{"formula": "La2ThSnS6", "sg": "P21/m", "xc": "r²SCAN+rVV10", "volume [Å3/atom]": 24.6}
{"formula": "chromium difluoride", "sg": "Immm", "xc": "r²SCAN+U", "volume [Å3/atom]": 12.7, "experiment": "CrF2 (P21/c): volume 12.96 Å³/atom (diffraction)"}
{"formula": "Cu2Al3", "sg": "P-3m1", "xc": "r²SCAN", "bulk modulus [GPa]": 118}
{"formula": "La2InGa2", "sg": "Immm", "xc": "r²SCAN", "net magnetic moment μ [μB/atom]": 0.00}
{"formula": "TaNbReB", "sg": "Amm2", "xc": "r²SCAN", "ΔEf [eV/atom]": -0.64}
{"formula": "Y2Pt", "sg": "Pnma", "xc": "r²SCAN", "ΔEf [eV/atom]": -1.00}
{"formula": "ScPt5Ge", "sg": "P4/mmm", "xc": "r²SCAN", "net magnetic moment μ [μB/atom]": 0.00}
{"formula": "Ca2PbCl6", "sg": "P-6", "xc": "r²SCAN+rVV10", "computed direct gap Eg^dir [eV]": 4.22}
{"formula": "K5AuP2", "sg": "P63/mmc", "xc": "r²SCAN+rVV10", "net magnetic moment μ [μB/atom]": 0.00}
{"formula": "Li4La3Sn4", "sg": "Immm", "xc": "r²SCAN", "volume [Å3/atom]": 25.2}
{"formula": "CsNaZrSe3", "sg": "Cmcm", "xc": "r²SCAN", "ΔEf [eV/atom]": -1.42}
{"formula": "TlBO3", "sg": "R-3c", "case": "(10-14) slab, against: water", "xc": "HSE06, with the vacuum from r²SCAN", "IP_HSE06 [eV]": 7.95, "depth of the HSE06 conduction band minimum below the vacuum level [eV]": 5.62}
{"formula": "Ba2IrH5", "sg": "I4mm", "xc": "r²SCAN", "volume [Å3/atom]": 16.4}
{"formula": "high-pressure Ama2 lithium tetrahydroborate", "xc": "r²SCAN", "density [g cm⁻³]": 0.72, "energy relative to competing phases [meV per atom]": 20, "cohesive energy Ec [eV/atom]": 3.20, "experiment": "LiBH4 (Pnma): density 0.67 g/cm³"}
{"formula": "Mo3Te4", "sg": "R-3", "xc": "a Pourbaix diagram (r²SCAN+D4, with tabulated energies of ions and oxides)", "dissolved plus gaseous atom fraction on an O- and H-free basis (pH = 0, E = 0 V) [%]": 43, "V(O-containing solid products)/V(parent) at pH 0, E = 0 V": 0.0}
{"formula": "B3O4F", "sg": "Cmc21", "xc": "r²SCAN", "volume [Å3/atom]": 8.0}
{"formula": "GdAgGe", "sg": "P-62m", "xc": "r²SCAN", "magnitude of the spin polarisation P at the Fermi energy [%]": 13}
{"formula": "CaAs2O6", "sg": "P-31m", "xc": "PBE", "bulk modulus [GPa]": 116}
{"formula": "NbMo2Co2B5", "sg": "Cmcm", "xc": "r²SCAN", "net magnetic moment μ [μB/atom]": 0.00}
{"formula": "Ti2NiC2", "sg": "I4/mmm", "xc": "r²SCAN", "volume [Å3/atom]": 10.8}
{"formula": "ZrTa2O6", "sg": "P42/mnm", "xc": "r²SCAN", "net magnetic moment μ [μB/atom]": 0.00}
{"formula": "Ti2O3Cl2", "sg": "I213", "xc": "r²SCAN", "computed direct gap Eg^dir [eV]": 3.76}
{"formula": "Cs3Zn4Sb5O18", "sg": "C2/m", "xc": "r²SCAN+rVV10", "rigidity modulus [GPa]": 25, "elastic modulus [GPa]": 65}
{"formula": "AgAl3S5", "sg": "P1", "xc": "r²SCAN+rVV10", "net magnetic moment μ [μB/atom]": 0.00}
{"formula": "bismuth orthoborate", "sg": "R-3c", "xc": "HSE06+D3", "volume [Å3/atom]": 12.8, "experiment": "BiBO3 (P21/c): volume 13.07 Å³/atom (diffraction)"}
{"formula": "KSnF5", "sg": "C2221", "xc": "PBE", "volume [Å3/atom]": 19.1}
{"formula": "LiVN2", "sg": "P4/nmm", "xc": "r²SCAN", "net magnetic moment μ [μB/atom]": 0.00}
{"formula": "PaNiP", "sg": "P63/mmc", "xc": "PBEsol", "density [g cm⁻³]": 10.88, "electronic density of states at the Fermi level N(EF) [per eV per atom]": 0.40}
{"formula": "U4ZrC3", "sg": "R-3m", "xc": "PBE", "net magnetic moment μ [μB/atom]": 0.00}
{"formula": "MgSO4", "sg": "I41/amd", "xc": "r²SCAN", "ΔEf [eV/atom]": -2.05, "experiment": "MgSO4 (Cmcm): formation enthalpy -1289 kJ/mol (powder, 298.15 K, HCl solution calorimetry by Ko and Daut)"}
{"formula": "CaMnNi4", "sg": "F-43m", "xc": "r²SCAN", "density [g cm⁻³]": 6.71, "energy relative to competing phases [meV per atom]": 69, "cohesive energy Ec [eV/atom]": 4.10, "electronic density of states at the Fermi level N(EF) [per eV per atom]": 0.58}
{"formula": "Cs2V4O9", "sg": "I-42d", "xc": "r²SCAN+U", "energy change from FM to the most stable non-FM ordering [meV per magnetic atom]": -3}